First-principles data

BP (P-6m2) by rev-vdW-DF2 => average volume per atom 16 Å^3/atom; vs experiment: BP (F-43m): volume = 11.77 Å³/atom (diffraction)
ordered Ta0.5Nb0.5P (P-6m2) by PET-OMat-S (machine-learned potential) => average volume per atom 16 Å^3/atom